DFT results

crystal  space group  case  method  result  measured
rutile GeO2  -  +1% biaxial strain in the (001) plane  PET-OMat-S (machine-learned potential)  average volume per atom 9.9 A^3/atom  unstrained GeO2 (P42/mnm): volume = 9.22 Å³/atom (diffraction)
TiIn3N4 (titanium indium nitride)  #221  -  DFT-LDA  net spin moment 0.07 μ_B/atom  -
V2CN  #156  on the lattice of Nb2CN  r2SCAN meta-GGA  density of states N(E) averaged over approximately E_F ± 0.2 eV 0.710 states/eV per atom; average v_F 1.359 10⁵ m/s; spin polarization near E_F 99.87 %; highest spin moment of any atom 1.615 μB  -
NaCl-type SrO  -  -0.5% biaxial strain in the (111) plane  PBEsol+D3(BJ)  average volume per atom 16.3 A^3/atom  unstrained SrO (Fm-3m): volume = 17.19 Å³/atom (298 K, diffraction)